Simulation summary

CoNiPt6 (P4/mmm, tetragonal) / r²SCAN / ρ_calc: 18.6 g/cm³
C12H16O7 (P-1, triclinic) / r2SCAN+rVV10 shifted to the HSE06 gap / absorption threshold for vertical transitions at α = 1 μm⁻¹: 5.15 eV / computed offset of the absorption onset above the band gap: 0.03 eV / absorption threshold for vertical transitions at α = 10 μm⁻¹: 6.35 eV / absorption coefficient at 589 nm from direct transitions: 0.00 per μm / ideal solar cell efficiency for a 0.5 μm thick absorber with direct absorption only: 0.0 %
Ir5Mn (Amm2, orthorhombic) / r²SCAN / single-crystal elastic constant C11: 561 GPa / single-crystal elastic constant C12: 193 GPa / single-crystal elastic constant C13: 205 GPa / single-crystal elastic constant C22: 584 GPa / single-crystal elastic constant C23: 181 GPa / single-crystal elastic constant C33: 529 GPa
HfIr4ScSi2 (Amm2, orthorhombic) / r²SCAN / spectral reflectance R(λ) at 450 nm: 49 % / spectral reflectance R(λ) at 550 nm: 49 % / spectral reflectance R(λ) at 633 nm: 44 % / spectral reflectance R(λ) at 650 nm: 43 %
Cl6CrKSc (C2/c, monoclinic) / r2SCAN+U+rVV10 / net magnetization: 0.44 μB per atom
AuCNbTi2 (P4/mmm, tetragonal) / r²SCAN / principal EFG component V_zz at the Ti site: -11.2 ×10²¹ V/m² / EFG asymmetry (Ti): 0.23 / magnitude of the Ti quadrupole coupling constant: 67.0 MHz / highest nuclear quadrupole resonance frequency of titanium: 14.3 MHz / principal EFG component V_zz at the Nb site: -23.4 ×10²¹ V/m² / EFG asymmetry (Nb): 0.00
MgPd6Sb2 (C2/m, monoclinic) / r²SCAN / Bader volume averaged over Mg sites: 5.4 Å³ / Bader volume averaged over Pd sites: 17.6 Å³ / Bader volume averaged over Sb sites: 18.7 Å³
CaCoO6Te (Cc, monoclinic) / HSE / computed band-gap energy: 2.93 eV
Br4Rb2Yb (I4/mmm, tetragonal) / r2SCAN + SOC / valence-band spin-splitting energy: 0.00 meV / valence-band spin-splitting strength α_v: 0.00 eV Å / spin splitting Δ_CB: 0.00 meV / conduction-band spin-splitting coefficient α: 0.00 eV Å
AuHfNSc2 (P4/mmm, tetragonal) / r²SCAN / mean net atomic charge of Sc from Bader analysis: 1.59 e / mean net atomic charge of Hf from Bader analysis: 1.63 e / mean net atomic charge of Au from Bader analysis: -2.78 e / mean net atomic charge of N from Bader analysis: -2.04 e
CdLa2O6Rh (P21/c, monoclinic) / r²SCAN / lanthanum 5d occupation number per atom: 1.2 / occupied La 5d band center relative to the valence band maximum: -3.65 eV / lanthanum 4f occupation number per atom: 0.2 / occupied La 4f band center relative to the valence band maximum: -2.64 eV / cadmium 4d occupation number per atom: 9.9 / occupied Cd 4d band center relative to the valence band maximum: -7.73 eV
DyNd3S6 (R-3, rhombohedral) / r2SCAN+rVV10 / average volume per atom: 27.6 Å³/atom
Bi4CsF13 (I-4, tetragonal) / r2SCAN shifted to the HSE06 gap / long-wavelength refractive index: 1.73 / electronic part of the relative permittivity (ε_el): 3.00 / n at 589 nm: 1.76 / static electronic birefringence: 0.004 / birefringence at 589 nm: 0.003 / Abbe number V_d: 46
C16H12N2O8Zn (Fdd2) / r2SCAN+rVV10 / Bader volume averaged over N sites: 10.7 Å³ / Bader volume averaged over H sites: 5.8 Å³ / Bader volume averaged over Zn sites: 10.8 Å³ / Bader volume averaged over C sites: 8.2 Å³ / Bader volume averaged over O sites: 16.9 Å³
AgMg7 (I4/mmm, tetragonal) / r²SCAN / ⟨ε_2^inter⟩ (800–2500 nm): 47
Cs3I4K (Cmmm, orthorhombic) / HSE / computed minimum direct band gap: 4.91 eV / computed band gap including spin-orbit coupling: 4.57 eV / computed min. direct gap (incl. SOC): 4.57 eV
AuSn (P21/m, monoclinic) / r²SCAN / real relative permittivity (n² − k²) at 633 nm: -27 / imaginary permittivity ε″ at 633 nm: 20
Ru3Sm2Sn5 (I-43m, cubic) / r²SCAN / D(E_F): 0.79 per eV per atom
PdSe2 (Pbcn, orthorhombic) / r²SCAN / average volume per atom: 20.8 Å³/atom; vs observed: PdSe2 (Pbca): volume = 21.20 Å³/atom (diffraction)
C11H19NO8 (P21, monoclinic) / r2SCAN+rVV10 / carbon 2p occupation number per atom: 2.6 / occupied C 2p band center relative to the valence band maximum: -6.03 eV / hydrogen 1s occupation number per atom: 0.6 / occupied H 1s band center relative to the valence band maximum: -6.20 eV / oxygen 2p occupation number per atom: 4.7 / occupied O 2p band center relative to the valence band maximum: -4.34 eV
Mn2Ni (I41/amd, tetragonal) / r²SCAN / L* value: 81 / a*: 1 / CIELAB b*: 0.00 / C* value in CIELAB color space: 1
Ba2NbO6Sm (Fm-3m, cubic) / r²SCAN / Bader volume averaged over Ba sites: 23.8 Å³ / Bader volume averaged over Sm sites: 14.5 Å³ / Bader volume averaged over Nb sites: 8.7 Å³ / Bader volume averaged over O sites: 14.4 Å³
Ba2MnO24Sr6Ti7 (Cmm2, orthorhombic) / r2SCAN+U / modulus of rigidity (G): 113 GPa / elastic modulus (E): 276 GPa / transverse contraction ratio: 0.22 / ρ_calc: 5.42 g/cm³ / bulk modulus −V(∂P/∂V): 163 GPa / Ranganathan–Ostoja-Starzewski anisotropy index: 0.10
Co6S8Sr (R-3, rhombohedral) / r²SCAN / average volume per atom: 16.2 Å³/atom